crystal & symmetry & case & experimental value & functional & remark & result \\
\hline
ScSi$_{2}$NbO$_{8}$ & No. 119 & In substituting for Si (In$_{Si}$) (site 2 of 2), substitution level 1/6 & - & SevenNet-0+D3(BJ) (machine-learned potential) & - & energy of substitution 6.89 eV \\
GaAlAsBi & No. 160 & - & - & LDA & - & DOS near E$_{F}$ (about ±0.2 eV) 0.100 states/eV per atom \\
CrCl$_{3}$ & - & freestanding sheet & - & WC & - & calculated band gap 1.83 eV \\
HfTiO$_{4}$ & No. 8 & Pd substituting for Ti (Pd$_{Ti}$) (6-fold site), substitution level 1/8 & HfTiO4 (orthorhombic, Pbcn): optical gap = 3.42 eV (nanostructure, nanocrystalline sputtered film, allowed indirect transition, optical transmission) & r2SCAN & - & calculated largest gap near E$_{F}$ 1.461 eV; calculated energy of the lowest unoccupied state relative to the highest occupied state 1.461 eV \\
Zr$_{4}$S$_{4}$Te$_{3}$Se & - & freestanding sheet & - & PBE & doubtful & electron affinity (EA) 4.88 eV \\
RbAgO & No. 139 & - & a = 10.025, c = 5.67 Å & PBEsol & - & unit-cell edge length a 9.950 Å; lattice constant c 5.777 Å \\
LaBi3 & Pm-3m & (111) surface, 8.7 Å film & - & PBE & - & work function 3.81 eV \\
(11-20) ZrMoN$_{2}$ surface & No. 187 & 4.5 Å slab & - & PET-OMAD-S (machine-learned potential) & - & surface energy per unit area 1.84 J/m² \\
IrCo$_{2}$ & No. 71 & neutral Ir vacancy (V$_{Ir}$), 24-atom simulation cell, +4.5% equibiaxial strain parallel to (010) & - & PBE & - & DOS near E$_{F}$ (about ±0.4 eV) 1.573 states/eV per atom; M$_{tot}$ per cell 0.006 μB; largest atomic spin magnetic moment 1.649 μB \\
(100) AgO$_{4}$I surface & No. 121 & 5.2 Å slab & - & RPBE & - & ionization potential (IP) 6.73 eV \\
(11-20) KHgSb surface & No. 194 & 4.8 Å slab & - & PBEsol & - & mean distance to the closest neighbouring atom 2.898 Å; distance between the top and bottom atomic planes of the slab 3.145 Å; shortest nearest-neighbor distance 2.681 Å \\
Na$_{3}$Li$_{3}$CdBr$_{8}$ & No. 12 & - & - & r2SCAN & - & calculated largest gap near E$_{F}$ 3.947 eV; calculated energy of the lowest unoccupied state relative to the highest occupied state 3.947 eV \\
Li$_{3}$PSe$_{4}$ & No. 121 & - & - & PBE+D4 & - & E$_{form}$ -0.71 eV atom⁻¹ \\
CaSb$_{2}$ & - & slab model of the (010) surface, approx. thickness 9 Å, La instead of the outermost Ca & - & PBE & doubtful & DOS near E$_{F}$ (about ±0.2 eV) 0.438 states/eV per atom \\
(110) MgZnO$_{2}$ surface & No. 123 & 12.6 Å slab & MgZnO2 (alloy, P63mc): band gap = 4.5 eV (film) & HSE06@PBE & - & calculated minimum direct energy gap 4.564 eV \\
HfTiSi$_{2}$ & No. 11 & Zr substituting for Hf (Zr$_{Hf}$), +3% biaxial strain in the (100) plane (indexed on the ordered cell), 25% Zr doping & - & PBEsol & - & DOS near E$_{F}$ (about ±0.4 eV) 0.411 states/eV per atom \\